Simulation summary

With r2SCAN, we obtain for Li2PdF6 (P42/mnm) (at T = 300 K) a phononic part of the thermal conductivity of 3.2 W m⁻¹ K⁻¹, a κ_lat without phonon-isotope scattering of 3.3 W m⁻¹ K⁻¹, a κ_lat (grain size 100 nm) of 2.7 W m⁻¹ K⁻¹, a lattice contribution to the thermal diffusivity of 1.0 mm²/s, a ρc_v of 3.12 MJ/(m³ K) and an anharmonic phonon line width in % of frequency (heat-capacity-weighted average) of 4.6.
With r2SCAN, we obtain for ordered Hg0.5Zn0.5S (P-4m2) (at T = 300 K) a phononic part of the thermal conductivity of 2.4 W m⁻¹ K⁻¹, a κ_lat without phonon-isotope scattering of 2.4 W m⁻¹ K⁻¹, a κ_lat (grain size 100 nm) of 1.9 W m⁻¹ K⁻¹, a lattice contribution to the thermal diffusivity of 1.4 mm²/s, a ρc_v of 1.70 MJ/(m³ K) and an anharmonic phonon line width in % of frequency (heat-capacity-weighted average) of 3.4.
With r2SCAN, we obtain for CaIn2P2 (P63/mmc) (at T = 300 K) a phononic part of the thermal conductivity of 6.0 W m⁻¹ K⁻¹, a κ_lat without phonon-isotope scattering of 6.1 W m⁻¹ K⁻¹, a κ_lat (grain size 100 nm) of 3.3 W m⁻¹ K⁻¹, a lattice contribution to the thermal diffusivity of 3.9 mm²/s, a ρc_v of 1.55 MJ/(m³ K) and an anharmonic phonon line width in % of frequency (heat-capacity-weighted average) of 1.5.
With r2SCAN, we obtain for CaHfN2 (R-3m) (at 300 K) a lattice thermal conductivity κL in the a direction of 17 W m⁻¹ K⁻¹, a κL,b of 17 W m⁻¹ K⁻¹ and a lattice thermal conductivity along the c axis of 10 W m⁻¹ K⁻¹.
Calculations on lanthanum disulphide (Pnma) (at T = 600 K) with r2SCAN yield a lattice thermal conductivity κL in the a direction of 1.6 W m⁻¹ K⁻¹, a κL,b of 1.3 W m⁻¹ K⁻¹ and a lattice thermal conductivity along the c axis of 1.6 W m⁻¹ K⁻¹.
Calculations on Sr2AlVO5 (Ima2) (at T = 300 K) with r2SCAN+U yield a lattice thermal conductivity κL in the a direction of 3.4 W m⁻¹ K⁻¹, a κL,b of 4.9 W m⁻¹ K⁻¹ and a lattice thermal conductivity along the c axis of 5.7 W m⁻¹ K⁻¹.
With r2SCAN+rVV10, we obtain for stannic sulfide (R-3m) (at T = 600 K) a lattice thermal conductivity κL in the a direction of 6.9 W m⁻¹ K⁻¹, a κL,b of 6.9 W m⁻¹ K⁻¹ and a lattice thermal conductivity along the c axis of 0.91 W m⁻¹ K⁻¹.
Calculations on Ba2YOsO6 (Fm-3m) (at 600 K) with r2SCAN yield a phononic part of the thermal conductivity of 3.1 W m⁻¹ K⁻¹, a κ_lat without phonon-isotope scattering of 3.1 W m⁻¹ K⁻¹, a κ_lat (grain size 100 nm) of 2.6 W m⁻¹ K⁻¹, a lattice contribution to the thermal diffusivity of 1.2 mm²/s, a ρc_v of 2.67 MJ/(m³ K) and an anharmonic phonon line width in % of frequency (heat-capacity-weighted average) of 3.5.
With r2SCAN+U, we obtain for VP2O7 (P21) (at T = 600 K) a lattice thermal conductivity κL in the a direction of 2.4 W m⁻¹ K⁻¹, a κL,b of 1.6 W m⁻¹ K⁻¹ and a lattice thermal conductivity along the c axis of 1.9 W m⁻¹ K⁻¹.
With r2SCAN, we obtain for NaGaO2 (Pna21) (at 600 K) a lattice thermal conductivity κL in the a direction of 3.9 W m⁻¹ K⁻¹, a κL,b of 5.0 W m⁻¹ K⁻¹ and a lattice thermal conductivity along the c axis of 4.7 W m⁻¹ K⁻¹.
With r2SCAN, we obtain for Ca2ZrSnO6 (R3) (at T = 600 K) a phononic part of the thermal conductivity of 4.0 W m⁻¹ K⁻¹, a κ_lat without phonon-isotope scattering of 4.0 W m⁻¹ K⁻¹, a κ_lat (grain size 100 nm) of 3.1 W m⁻¹ K⁻¹, a lattice contribution to the thermal diffusivity of 1.3 mm²/s, a ρc_v of 3.00 MJ/(m³ K) and an anharmonic phonon line width in % of frequency (heat-capacity-weighted average) of 4.8.
Calculations on AuGeSiP3 (Cm) (at T = 300 K) with r2SCAN (remark: metallic, and in good metals electrons carry most of the heat; the lattice part leaves out scattering by electrons, so may be too high) yield a phononic part of the thermal conductivity of 7.4 W m⁻¹ K⁻¹, a κ_lat without phonon-isotope scattering of 7.5 W m⁻¹ K⁻¹, a κ_lat (grain size 100 nm) of 3.4 W m⁻¹ K⁻¹, a lattice contribution to the thermal diffusivity of 4.1 mm²/s, a ρc_v of 1.81 MJ/(m³ K) and an anharmonic phonon line width in % of frequency (heat-capacity-weighted average) of 1.4.
Calculations on BiScIn2O6 (R3) (at T = 300 K) with r2SCAN yield a phononic part of the thermal conductivity of 4.3 W m⁻¹ K⁻¹, a κ_lat without phonon-isotope scattering of 4.3 W m⁻¹ K⁻¹, a κ_lat (grain size 100 nm) of 2.6 W m⁻¹ K⁻¹, a lattice contribution to the thermal diffusivity of 1.7 mm²/s, a ρc_v of 2.56 MJ/(m³ K) and an anharmonic phonon line width in % of frequency (heat-capacity-weighted average) of 3.1.
With r2SCAN, we obtain for La4MnOSe6 (P63mc) (at T = 300 K) a lattice thermal conductivity κL in the a direction of 0.53 W m⁻¹ K⁻¹, a κL,b of 0.53 W m⁻¹ K⁻¹ and a lattice thermal conductivity along the c axis of 0.63 W m⁻¹ K⁻¹.
With r2SCAN+rVV10, we obtain for MnAl2Te4 (I-42m) (at T = 300 K) a phononic part of the thermal conductivity of 6.4 W m⁻¹ K⁻¹, a κ_lat without phonon-isotope scattering of 6.6 W m⁻¹ K⁻¹, a κ_lat (grain size 100 nm) of 3.8 W m⁻¹ K⁻¹, a lattice contribution to the thermal diffusivity of 5.2 mm²/s, a ρc_v of 1.24 MJ/(m³ K) and an anharmonic phonon line width in % of frequency (heat-capacity-weighted average) of 0.71.
Calculations on Ba2OS (Pmn21) (at T = 300 K) with r2SCAN+rVV10 yield a lattice thermal conductivity κL in the a direction of 2.5 W m⁻¹ K⁻¹, a κL,b of 1.8 W m⁻¹ K⁻¹ and a lattice thermal conductivity along the c axis of 1.9 W m⁻¹ K⁻¹.
Calculations on rhombohedral scandium(III) fluoride (R-3c) (at T = 300 K) with r2SCAN yield a phononic part of the thermal conductivity of 4.1 W m⁻¹ K⁻¹, a κ_lat without phonon-isotope scattering of 4.1 W m⁻¹ K⁻¹, a κ_lat (grain size 100 nm) of 4.0 W m⁻¹ K⁻¹, a lattice contribution to the thermal diffusivity of 1.9 mm²/s, a ρc_v of 2.18 MJ/(m³ K) and an anharmonic phonon line width in % of frequency (heat-capacity-weighted average) of 5.4. Experimentally, ScF3 (Pm-3m) has a thermal conductivity of 9.6 W/(m K) (single crystal, 300 K, absolute steady-state axial heat flow).
With r2SCAN+rVV10, we obtain for Sr3MnAs3 (Pnma) (at 300 K) (remark: metallic, and in good metals electrons carry most of the heat; the lattice part leaves out scattering by electrons, so may be too high) a phononic part of the thermal conductivity of 1.5 W m⁻¹ K⁻¹, a κ_lat without phonon-isotope scattering of 1.5 W m⁻¹ K⁻¹, a κ_lat (grain size 100 nm) of 1.2 W m⁻¹ K⁻¹, a lattice contribution to the thermal diffusivity of 1.0 mm²/s, a ρc_v of 1.44 MJ/(m³ K) and an anharmonic phonon line width in % of frequency (heat-capacity-weighted average) of 1.6.
With r2SCAN+U, we obtain for Sr4FeNbO8 (Cmmm) (at T = 300 K) a lattice thermal conductivity κL in the a direction of 2.4 W m⁻¹ K⁻¹, a κL,b of 1.7 W m⁻¹ K⁻¹ and a lattice thermal conductivity along the c axis of 2.5 W m⁻¹ K⁻¹.
With r2SCAN, we obtain for Sr2Bi2O5 (Pnma) (at T = 600 K) a lattice thermal conductivity κL in the a direction of 1.1 W m⁻¹ K⁻¹, a κL,b of 1.8 W m⁻¹ K⁻¹ and a lattice thermal conductivity along the c axis of 2.0 W m⁻¹ K⁻¹.
Calculations on KCoO2 (P4/nmm) (at T = 600 K) with r2SCAN+U yield a phononic part of the thermal conductivity of 4.1 W m⁻¹ K⁻¹, a κ_lat without phonon-isotope scattering of 4.1 W m⁻¹ K⁻¹, a κ_lat (grain size 100 nm) of 3.4 W m⁻¹ K⁻¹, a lattice contribution to the thermal diffusivity of 1.5 mm²/s, a ρc_v of 2.75 MJ/(m³ K) and an anharmonic phonon line width in % of frequency (heat-capacity-weighted average) of 4.7.
With r2SCAN+U, we obtain for BaCr2(P2O7)2 (P-1) (at 300 K) a lattice thermal conductivity κL in the a direction of 4.4 W m⁻¹ K⁻¹, a κL,b of 4.2 W m⁻¹ K⁻¹ and a lattice thermal conductivity along the c axis of 4.3 W m⁻¹ K⁻¹.
With r2SCAN+U, we obtain for chromium orthoniobate (I41md) (at T = 300 K) a lattice thermal conductivity κL in the a direction of 9.2 W m⁻¹ K⁻¹, a κL,b of 9.2 W m⁻¹ K⁻¹ and a lattice thermal conductivity along the c axis of 10 W m⁻¹ K⁻¹.
Calculations on Cs3BiSe3 (P213) (at T = 300 K) with r2SCAN+rVV10 yield a phononic part of the thermal conductivity of 0.21 W m⁻¹ K⁻¹, a κ_lat without phonon-isotope scattering of 0.22 W m⁻¹ K⁻¹, a κ_lat (grain size 100 nm) of 0.20 W m⁻¹ K⁻¹, a lattice contribution to the thermal diffusivity of 0.22 mm²/s, a ρc_v of 0.97 MJ/(m³ K) and an anharmonic phonon line width in % of frequency (heat-capacity-weighted average) of 5.9.